DFT results

Q: What does r²SCAN+rVV10 give for Cs6In5AlF18 (space group P-3m1, No. 164)?
A: The self-trapped hole (STH) binding energy is 1.29 eV and the position of the hole polaron level relative to the valence band edge is 2.47 eV.

Task: estimate the PBEsol result for LiRh5In4 (space group C2/m, No. 12).
Answer: cell volume per atom 15.6 A^3/atom

Q: What does r2SCAN give for LuYAl2O6 (space group Ibca, No. 73)?
A: The cell volume per atom is 11.5 A^3/atom.

Q: What does r²SCAN+rVV10 give for UN (space group R-3m, No. 166)?
A: The calculated density is 14.31 g/cm³, the energy above the convex hull of competing phases is -120 meV per atom, the crystal binding energy relative to isolated atoms is 6.95 eV per atom and the DOS at E_F is 0.63 per eV per atom.
In experiments on UN (cubic, Fm-3m), the cohesive energy is 6.68 eV per atom (atomization enthalpy at 298 K, thermochemical cycle). In experiments on UN (rock-salt (B1), Fm-3m), the density is 14.32 g/cm³ (X-ray density).

Q: What does G0W0 with spin-orbit coupling give for HgZn2BeTe4 (space group I-42m, No. 121)?
A: The calculated bandgap energy is 1.99 eV.

Q: What does r²SCAN+rVV10 give for Ra2CdO3 (space group Pnma)?
A: The calculated density is 8.54 g/cm³, the energy above the convex hull of competing phases is 23 meV per atom and the crystal binding energy relative to isolated atoms is 4.36 eV per atom.

Q: What does an estimate of Ce³⁺'s light (r²SCAN+U ΔSCF and a learned potential's force constants, scaled to measurement) give for YAl2BO6 (space group P21/c, No. 14)?
A: The predicted energy of the 5d–4f luminescence of Ce³⁺ is 2.95 eV.

Q: What does r²SCANh give for In2SnTe (space group I-42d, No. 122)?
A: The magnetic moment per atom is 0.00 μB per atom.

Q: What does r²SCAN+rVV10 give for Zn2Al3Sb3Te2 (space group Imm2)?
A: The cell volume per atom is 28.8 A^3/atom.

Task: estimate the r²SCAN+rVV10 result for a (110)-oriented CrMnSi2 surface (space group P21, No. 4).
Answer: surface formation energy 2.30 J/m^2

Task: estimate the r2SCAN result for Ni6Pd5Ge6 (space group Amm2).
Answer: magnetic moment per atom 0.00 μB per atom

Task: estimate the r²SCAN+rVV10 result for a (102)-oriented Cu2BeSiTe4 surface (space group I-4, No. 82) (remark: may be polar).
Answer: surface formation energy 0.61 J/m^2